{"compound": "MgZnO2", "space_group": "P3m1", "system": "(11-20) surface, 8.2 Å film", "method": "revPBE", "calculated smallest direct gap [eV]": 2.178, "lab value": "MgZnO2 (alloy, P63mc): band gap = 4.5 eV (film)"}
{"compound": "Al4PAs2Sb", "space_group": "Cm", "system": "(010) surface, 4.1 Å film", "method": "DFT (PBEsol)", "calculated smallest direct gap [eV]": 1.958}
{"compound": "ordered In0.4Ga0.6P", "space_group": "R3m", "method": "DFT-LDA", "calculated smallest direct gap [eV]": 0.765, "lab value": "In0.4Ga0.6P (alloy, F-43m): optical gap = 1.85 eV (approximate, 3.5-4 nm film made by ion implantation on GaP(111), optical absorption)"}
{"compound": "ordered Mg0.5Cd0.5Te", "space_group": "I-42d", "method": "HSE06@PBE", "calculated smallest direct gap [eV]": 2.336}
{"compound": "Li2GeO3", "space_group": "Cmc21", "system": "(100) slab, 14.4 Å film", "method": "HSE06@PBE", "calculated smallest direct gap [eV]": 5.604, "lab value": "bulk Li2GeO3 (Cmc21): optical gap = 6.0 eV"}
{"compound": "ordered Sc0.8Al0.2N", "space_group": "Immm", "system": "(010) slab, 8.9 Å film", "method": "HSE03", "calculated smallest direct gap [eV]": 1.238}
{"compound": "HgZnSSe", "space_group": "P3m1", "method": "HSEsol", "calculated smallest direct gap [eV]": 0.706}
{"compound": "marcasite-type OsP2", "system": "(010) slab, 14.7 Å film", "method": "DFT (PBEsol)", "calculated smallest direct gap [eV]": 0.639}
{"compound": "CsTlClI", "space_group": "P4mm", "system": "(110) slab, 3.4 Å film", "method": "HSE06@PBE", "calculated smallest direct gap [eV]": 3.591}
{"compound": "Ge4SSeTe2", "space_group": "Cm", "system": "(010) slab, 6.0 Å film", "method": "HSE06@PBE", "calculated smallest direct gap [eV]": 1.244}
{"compound": "ZnBi", "space_group": "Pbca", "system": "(001) slab, 8.3 Å film", "method": "DFT (PBEsol)", "remark": "doubtful: the gap is so narrow that the bands may be crossed or inverted", "calculated smallest direct gap [eV]": 0.187}
{"compound": "PbSnSTe", "space_group": "R3m", "method": "r2SCAN meta-GGA", "calculated smallest direct gap [eV]": 0.477}